r²SCAN predicts that phi-AgIn₂ (remark: doubtful: the k-mesh, or the interpolation on it, may be too coarse) has a density of states within about 0.2 eV of the Fermi level of 0.379 states/eV per atom.
GGA-PBEsol gives AuCuO2 [R-3m] a density of states within about 0.2 eV of the Fermi level of 0.464 states/eV per atom and a mean Fermi velocity of 3.416 10⁵ m/s.
GGA-PBE predicts that TiP [P6₃/mmc, hexagonal] (same cell size and shape as TiAs) has a density of states within about 0.2 eV of the Fermi level of 0.489 states/eV per atom.
r²SCAN predicts that CoNi6Cu [P4/mmm] (+1.6% uniaxial strain along [001]) has a density of states within about 0.2 eV of the Fermi level of 0.919 states/eV per atom, a spin polarisation near the Fermi level of -66.42 % and a largest spin moment on one atom of 1.985 μB.
r²SCAN gives Ge3Si2C3 [Pm] a density of states within about 0.2 eV of the Fermi level of 0.044 states/eV per atom.
GGA-PBE predicts that La₂ScTiO₆ [P4/mmm, tetragonal] (8 GPa) has a density of states within about 0.2 eV of the Fermi level of 0.405 states/eV per atom and a spin polarisation near the Fermi level of 10.97 %.
GGA-PBE gives W₂AuAl₅ [P4/mmm, tetragonal] (5 GPa) a density of states within about 0.2 eV of the Fermi level of 0.201 states/eV per atom.
GGA-PBE predicts that ordered Hf₀.₅Ti₀.₅C [P4/mmm, tetragonal] has a density of states within about 0.2 eV of the Fermi level of 0.149 states/eV per atom, a shear modulus (Hill average) of 176.1 GPa, a Young's modulus (Hill average) of 424.7 GPa, an elastic constant C11 of 471.1 GPa, an elastic constant C12 of 142.9 GPa and an elastic constant C13 of 105.7 GPa.
vdW-DF-cx predicts that La₂Ir₂Ga₃Sb₃ [Cm, monoclinic] has a density of states within about 0.2 eV of the Fermi level of 0.358 states/eV per atom.
PBE+D3(BJ) predicts that Cu₆InSn [P4/mmm, tetragonal] ((001) plane strained biaxially by +1%, remaining dimensions unchanged) has a density of states within about 0.2 eV of the Fermi level of 0.297 states/eV per atom and a mean in-plane stress, positive in tension of 2.600 GPa.
GGA-PBE predicts that GdPt₂AgZn₂ [Imm2, orthorhombic] ((001) in-plane biaxial strain of +1.2%) has a density of states within about 0.2 eV of the Fermi level of 0.417 states/eV per atom, a spin polarisation near the Fermi level of -12.58 %, a largest spin moment on one atom of 6.803 μB, an energy relative to the unstrained cell of 2.590 meV/atom and a mean in-plane stress, positive in tension of 2.049 GPa.
AM05 predicts that A15 Mo3Al [Pm-3n] has a density of states within about 0.2 eV of the Fermi level of 0.427 states/eV per atom.
GGA-PBEsol gives ordered TiSi₀.₇₅Ge₀.₂₅ [P2/m, monoclinic] ((001) in-plane biaxial strain of -0.5%) a density of states within about 0.2 eV of the Fermi level of 0.542 states/eV per atom.
r²SCAN predicts that Ga4N3Sb [P3m1] has a density of states within about 0.2 eV of the Fermi level of 0.125 states/eV per atom.
r²SCAN predicts that HfMoCN [R3m, rhombohedral] has a density of states within about 0.2 eV of the Fermi level of 0.372 states/eV per atom and a mean Fermi velocity of 5.352 10⁵ m/s.
GGA-PBEsol gives B2 AlCo [Pm-3m, cubic] a density of states within about 0.2 eV of the Fermi level of 0.406 states/eV per atom, a shear modulus (Hill average) of 118.9 GPa, a Young's modulus (Hill average) of 296.3 GPa, an elastic constant C12 of 139.7 GPa, an elastic constant C44 of 152.4 GPa and a Poisson's ratio (Hill average) of 0.246. In experiments on it, the Young's modulus is 294 GPa (B2).
rev-vdW-DF2 gives HfMoN2 [P-6m2] a density of states within about 0.2 eV of the Fermi level of 0.428 states/eV per atom and a mean Fermi velocity of 4.695 10⁵ m/s.
GGA-PBE predicts that rock-salt YAs [Fm-3m, cubic] (4.5 GPa) has a density of states within about 0.2 eV of the Fermi level of 0.114 states/eV per atom.
GGA-PBEsol predicts that VRh2Sn [I4/mmm] (+1% biaxial strain in the (001) plane) has a density of states within about 0.2 eV of the Fermi level of 0.852 states/eV per atom, a mean Fermi velocity of 2.238 10⁵ m/s, a spin polarisation near the Fermi level of 67.33 %, a largest spin moment on one atom of 1.104 μB, an energy relative to the unstrained cell of 2.523 meV/atom and a mean in-plane stress, positive in tension of 2.720 GPa.
GGA-PBE gives MnCdZn₂O₄ [Pm, monoclinic] (same cell size and shape as MgCdZn₂O₄) a density of states within about 0.2 eV of the Fermi level of 0.121 states/eV per atom, a spin polarisation near the Fermi level of 73.20 % and a largest spin moment on one atom of 4.233 μB.
GGA-PBEsol predicts that Ni₃Cu₃Sb₂ [Pmm2, orthorhombic] has a density of states within about 0.2 eV of the Fermi level of 0.523 states/eV per atom.
GGA-PBEsol gives Ni6CuAl [P4/mmm] (+1.8% shear strain between [001] and [110]) a density of states within about 0.2 eV of the Fermi level of 1.085 states/eV per atom, a spin polarisation near the Fermi level of -39.18 %, a largest spin moment on one atom of 0.417 μB, an energy relative to the unstrained cell of 1.401 meV/atom and a shear stress of 2.323 GPa.
LDA gives CoCu [R-3m, rhombohedral] a density of states within about 0.2 eV of the Fermi level of 1.107 states/eV per atom, a mean Fermi velocity of 3.090 10⁵ m/s, a spin polarisation near the Fermi level of -62.30 % and a largest spin moment on one atom of 1.407 μB.
GGA-PBEsol predicts that GaSnB₂ [R-3m, rhombohedral] (7.5 GPa) has a density of states within about 0.2 eV of the Fermi level of 0.372 states/eV per atom and a mean Fermi velocity of 11.83 10⁵ m/s.
r²SCAN gives HfPd₄AuZn₂ [R-3m, rhombohedral] a density of states within about 0.2 eV of the Fermi level of 0.472 states/eV per atom.
LDA gives CsCl-type RuAl ((001) in-plane biaxial strain of -2.4%) a density of states within about 0.2 eV of the Fermi level of 0.745 states/eV per atom and a mean Fermi velocity of 5.790 10⁵ m/s.
GGA-PBE gives α-Sn [Fd-3m] a density of states within about 0.2 eV of the Fermi level of 0.047 states/eV per atom.
GGA-PBE gives Cu₂Zn [I4/mmm, tetragonal] a density of states within about 0.2 eV of the Fermi level of 0.302 states/eV per atom and a mean Fermi velocity of 10.24 10⁵ m/s.
GGA-PBE predicts that LiFeH₄ [Cmmm, orthorhombic] has a density of states within about 0.2 eV of the Fermi level of 0.458 states/eV per atom, a spin polarisation near the Fermi level of -86.69 % and a largest spin moment on one atom of 1.768 μB.
GGA-PBE gives Au2In [P63/mmc] a density of states within about 0.2 eV of the Fermi level of 0.240 states/eV per atom.
GGA-PBEsol gives Ni2MnIn [Fm-3m] (-1.6% biaxial strain in the (001) plane) a density of states within about 0.2 eV of the Fermi level of 0.708 states/eV per atom, a mean Fermi velocity of 4.394 10⁵ m/s, a spin polarisation near the Fermi level of -35.49 % and a largest spin moment on one atom of 3.528 μB. Experiment gives unstrained Ni2MnIn (Fm-3m) an ordered moment of 3.7 μB (for Mn, 15 K, XMCD).
PBE+D3(BJ) gives RbC₈ [P6/mmm, hexagonal] ((0001) in-plane biaxial strain of -1.5%) (remark: doubtful) a density of states within about 0.2 eV of the Fermi level of 0.215 states/eV per atom.